Within r2SCAN meta-GGA, Ni₂La₃B₂N₃ in I4/mmm is found to have an atomic volume of 14.1 Å^3/atom. Measurements on it find a volume of 14.30 Å³/atom (diffraction). Within r²SCAN+rVV10, Ge₄Te₃Se in P2/c is found to have an atomic volume of 25.9 Å^3/atom. Within r2SCAN meta-GGA, Mg₃Y₄O₉ in R32 is found to have an atomic volume of 13.8 Å^3/atom. GaCdCuS₃ in Cm was studied in r2SCAN meta-GGA, where its atomic volume equals 20.7 Å^3/atom. ZnRaO₂ in P3₁21 was studied in r2SCAN meta-GGA, where its atomic volume equals 17.7 Å^3/atom. rock-salt YO was studied in r2SCAN meta-GGA, where its atomic volume equals 13.8 Å^3/atom. Within r2SCAN meta-GGA, AlLa₂Ge₆ in Amm2 (non-spin-polarized) is found to have an atomic volume of 22.7 Å^3/atom. Within r2SCAN meta-GGA, Ti6AlGe in P-6m2 is found to have an atomic volume of 16.2 Å^3/atom. TcTa₂ in I4/mmm was studied in r²SCAN+rVV10, where its atomic volume equals 16.5 Å^3/atom. PdMoZr₂ in P4/mmm was studied in r2SCAN meta-GGA, where its atomic volume equals 18.5 Å^3/atom. zircon-type ZrSiO₄ was studied in r2SCAN meta-GGA, where its atomic volume equals 10.9 Å^3/atom. In the lab, ZrSiO4 (I41/amd) shows a volume of 10.97 Å³/atom (diffraction). Within r2SCAN meta-GGA, Mg3Co2Ga7 in C2/c is found to have an atomic volume of 16.2 Å^3/atom. Within r2SCAN meta-GGA, Hf₅Si₃ in P6₃/mcm is found to have an atomic volume of 18.3 Å^3/atom. Within r²SCAN+rVV10, AlZn₂CuSe₄ in I4̄2m is found to have an atomic volume of 21.9 Å^3/atom. Within r2SCAN meta-GGA, CuCaGe₂ in Cmcm is found to have an atomic volume of 19.1 Å^3/atom. Within r²SCAN+rVV10, zircon-type CrCaO₄ is found to have an atomic volume of 13.4 Å^3/atom. Experiment gives it a volume of 13.89 Å³/atom (diffraction). Within r2SCAN meta-GGA, Y3InO6 in R-3 is found to have an atomic volume of 14.5 Å^3/atom. Within r2SCAN meta-GGA, AlSiCN in P3m1 is found to have an atomic volume of 10.6 Å^3/atom. Ga₂V₆N in I4/mmm was studied in r2SCAN meta-GGA, where its atomic volume equals 12.7 Å^3/atom. Within r2SCAN meta-GGA, ferroelectric Nb₂Bi₂SrO₉ is found to have an atomic volume of 13.9 Å^3/atom. In the lab, it shows a volume of 13.53 Å³/atom (diffraction). Au₄Cr in I4/m was studied in r2SCAN meta-GGA, where its atomic volume equals 17.1 Å^3/atom. Ti3ZnN in Cmcm was studied in r2SCAN meta-GGA, where its atomic volume equals 13.5 Å^3/atom. Within r2SCAN meta-GGA, ZrSi2O6 in C2/c is found to have an atomic volume of 12.8 Å^3/atom. BaZnO2 in P3121 was studied in r2SCAN meta-GGA, where its atomic volume equals 16.8 Å^3/atom. In the lab, BaZnO2 (P3121) shows a volume of 16.84 Å³/atom (diffraction). Within r2SCAN meta-GGA, SnCu₃ in Cmcm is found to have an atomic volume of 14.0 Å^3/atom. When SnCu3 (Cmcm) is measured, the volume is 14.29 Å³/atom (293 K, diffraction). BaTe2 in I4/mcm was studied in r2SCAN meta-GGA, where its atomic volume equals 39.5 Å^3/atom. TiTe₅ in Cmcm was studied in r²SCAN+rVV10, where its atomic volume equals 31.9 Å^3/atom. Within r2SCAN meta-GGA, Zr₆C₅ in C2/m is found to have an atomic volume of 14.3 Å^3/atom. Al₃FeMn₂ in P4/mmm was studied in r2SCAN meta-GGA, where its atomic volume equals 13.3 Å^3/atom. Within r2SCAN meta-GGA, Ga₂Si₂O₇ in P1̄ (non-spin-polarized) is found to have an atomic volume of 11.0 Å^3/atom. Within r2SCAN meta-GGA, TiMnFe4 in P3m1 is found to have an atomic volume of 12.8 Å^3/atom. α-RbN3 in I4/mcm was studied in r²SCAN+rVV10, where its atomic volume equals 18.0 Å^3/atom.